Task: estimate the SevenNet-0 (machine-learned potential) result for NaLiCuF₆ [P312, #149] (remark: doubtful: the cell is unstable against strain in DFT).
Answer: elastic constant C44 16.78 GPa, Poisson's ratio (Hill average) 0.321, longitudinal speed of sound in a polycrystal 3.984 km/s, transverse speed of sound in a polycrystal 2.044 km/s and elastic Debye temperature 294.9 K

Task: estimate the PBEsol result for Ba₇Sr₄Ca [P-3m1, #164].
Answer: elastic constant C44 5.51 GPa, Poisson's ratio (Hill average) 0.252, longitudinal speed of sound in a polycrystal 2.345 km/s, transverse speed of sound in a polycrystal 1.350 km/s and elastic Debye temperature 117.8 K

Task: estimate the PET-OMat-S (machine-learned potential) result for PtNiAgAl₃ [P3m1, #156].
Answer: elastic constant C44 54.05 GPa, Poisson's ratio (Hill average) 0.346, longitudinal speed of sound in a polycrystal 4.617 km/s, transverse speed of sound in a polycrystal 2.242 km/s and elastic Debye temperature 305.0 K

Task: estimate the SevenNet-l3i5 (machine-learned potential) result for RuPtNi2Al4 [P4mm].
Answer: elastic constant C44 57.61 GPa, Poisson's ratio (Hill average) 0.382, longitudinal speed of sound in a polycrystal 5.307 km/s, transverse speed of sound in a polycrystal 2.323 km/s and elastic Debye temperature 331.3 K

Task: estimate the MACE-MPA-0 (machine-learned potential) result for FeCoNi [P4/mmm].
Answer: elastic constant C44 115.3 GPa, Poisson's ratio (Hill average) 0.309, longitudinal speed of sound in a polycrystal 5.768 km/s, transverse speed of sound in a polycrystal 3.035 km/s and elastic Debye temperature 450.3 K
In experiments on FeCoNi (alloy, Fm-3m), the Poisson's ratio is 0.34 (isotropic average from single-crystal sound velocities).

Task: estimate the Stillinger-Weber (force field) result for ordered ZnSe₀.₅Te₀.₅ [I-42d, #122].
Answer: elastic constant C44 38.59 GPa, Poisson's ratio (Hill average) 0.313, longitudinal speed of sound in a polycrystal 4.631 km/s, transverse speed of sound in a polycrystal 2.418 km/s and elastic Debye temperature 273.2 K

Q: What does PET-MAD-S 1.6 (machine-learned potential) give for ZnIr₂Sn₂ [P-3m1, #164]?
A: The elastic constant C44 is 66.49 GPa, the Poisson's ratio (Hill average) is 0.348, the longitudinal speed of sound in a polycrystal is 4.065 km/s, the transverse speed of sound in a polycrystal is 1.960 km/s and the elastic Debye temperature is 250.2 K.

Task: estimate the MACE-MPA-0 (machine-learned potential) result for Hf₃Ti₃CoSb₂ [P-62m, #189].
Answer: elastic constant C44 75.25 GPa, Poisson's ratio (Hill average) 0.320, longitudinal speed of sound in a polycrystal 4.590 km/s, transverse speed of sound in a polycrystal 2.360 km/s and elastic Debye temperature 294.4 K

Q: What does r2SCAN give for Mg3V2O8 [R-3m]?
A: The elastic constant C44 is 72.01 GPa, the Poisson's ratio (Hill average) is 0.263, the longitudinal speed of sound in a polycrystal is 7.891 km/s, the transverse speed of sound in a polycrystal is 4.476 km/s and the elastic Debye temperature is 667.3 K.

Task: estimate the SevenNet-0 (machine-learned potential) result for ZrPtGe [P6₃mc, #186].
Answer: elastic constant C44 32.48 GPa, Poisson's ratio (Hill average) 0.414, longitudinal speed of sound in a polycrystal 3.761 km/s, transverse speed of sound in a polycrystal 1.438 km/s and elastic Debye temperature 184.8 K

Q: What does PBEsol give for MgHg₄STe₄ [I-4m2, #119]?
A: The elastic constant C44 is 16.88 GPa, the Poisson's ratio (Hill average) is 0.365, the longitudinal speed of sound in a polycrystal is 2.922 km/s, the transverse speed of sound in a polycrystal is 1.347 km/s and the elastic Debye temperature is 141.8 K.

Task: estimate the PET-MAD-S 1.6 (machine-learned potential) result for CaPd4Ga2Al [R-3m].
Answer: elastic constant C44 32.26 GPa, Poisson's ratio (Hill average) 0.322, longitudinal speed of sound in a polycrystal 4.136 km/s, transverse speed of sound in a polycrystal 2.120 km/s and elastic Debye temperature 275.3 K

Task: estimate the PET-OMat-S (machine-learned potential) result for ordered Zr₀.₈Ti₀.₂C [I4/mmm, #139].
Answer: elastic constant C44 146.5 GPa, Poisson's ratio (Hill average) 0.208, longitudinal speed of sound in a polycrystal 8.250 km/s, transverse speed of sound in a polycrystal 5.009 km/s and elastic Debye temperature 709.0 K

Q: What does PET-OMat-S (machine-learned potential) give for Ga4AlAs3Sb2 [R3m]?
A: The elastic constant C44 is 29.44 GPa, the Poisson's ratio (Hill average) is 0.244, the Vickers hardness (empirical estimate) is 4.834 GPa, the longitudinal speed of sound in a polycrystal is 4.399 km/s, the transverse speed of sound in a polycrystal is 2.561 km/s and the elastic Debye temperature is 284.3 K.

Task: estimate the EAM (force field) result for CoPt [P-3m1].
Answer: elastic constant C44 62.18 GPa, Poisson's ratio (Hill average) 0.373, longitudinal speed of sound in a polycrystal 4.414 km/s, transverse speed of sound in a polycrystal 1.986 km/s and elastic Debye temperature 283.4 K

Task: estimate the HSE06 result for AlGeO₃ [P-31m, #162].
Answer: elastic constant C44 49.38 GPa, Poisson's ratio (Hill average) 0.271, longitudinal speed of sound in a polycrystal 7.720 km/s, transverse speed of sound in a polycrystal 4.327 km/s and elastic Debye temperature 632.7 K

Task: estimate the MACE-MPA-0 (machine-learned potential) result for ZnGa₄As₄S [R3m, #160].
Answer: elastic constant C44 28.65 GPa, Poisson's ratio (Hill average) 0.285, longitudinal speed of sound in a polycrystal 4.750 km/s, transverse speed of sound in a polycrystal 2.606 km/s and elastic Debye temperature 303.9 K

Task: estimate the MACE-MPA-0 (machine-learned potential) result for Ba₂CaMg₃ [P4/mmm, #123].
Answer: elastic constant C44 16.78 GPa and Poisson's ratio (Hill average) 0.216

Task: estimate the PBEsol result for ordered Mg₀.₅Zn₀.₅La [Fm-3m, #225].
Answer: elastic constant C44 39.04 GPa, Poisson's ratio (Hill average) 0.272, longitudinal speed of sound in a polycrystal 3.638 km/s, transverse speed of sound in a polycrystal 2.036 km/s and elastic Debye temperature 224.3 K

Q: What does EAM (force field) give for Ti2Al3 [P4/m]?
A: The elastic constant C44 is 83.38 GPa, the Poisson's ratio (Hill average) is 0.297, the longitudinal speed of sound in a polycrystal is 7.859 km/s, the transverse speed of sound in a polycrystal is 4.226 km/s and the elastic Debye temperature is 550.3 K.

Q: What does PET-OMat-S (machine-learned potential) give for Nb4GaSb2 [I4/mcm]?
A: The elastic constant C44 is 68.13 GPa, the Poisson's ratio (Hill average) is 0.261, the longitudinal speed of sound in a polycrystal is 5.099 km/s, the transverse speed of sound in a polycrystal is 2.899 km/s and the elastic Debye temperature is 354.5 K.

Q: What does EAM (force field) give for ordered TaW₀.₈Mo₀.₂ [P4/mmm, #123]?
A: The elastic constant C44 is 115.3 GPa, the Poisson's ratio (Hill average) is 0.316, the longitudinal speed of sound in a polycrystal is 4.639 km/s, the transverse speed of sound in a polycrystal is 2.407 km/s and the elastic Debye temperature is 313.4 K.

Task: estimate the PET-OMAD-S (machine-learned potential) result for TaNb₄Ga₃ [I4/mcm, #140].
Answer: elastic constant C44 61.38 GPa, Poisson's ratio (Hill average) 0.273, longitudinal speed of sound in a polycrystal 5.400 km/s, transverse speed of sound in a polycrystal 3.017 km/s and elastic Debye temperature 392.9 K

Task: estimate the PET-MAD-S 1.6+D3(BJ) (machine-learned potential) result for Al6AsP5 [R3].
Answer: elastic constant C44 38.52 GPa, highest zone-centre vibration of the computed cell 442.5 cm⁻¹, Poisson's ratio (Hill average) 0.258, Vickers hardness (empirical estimate) 7.122 GPa, longitudinal speed of sound in a polycrystal 7.424 km/s and transverse speed of sound in a polycrystal 4.240 km/s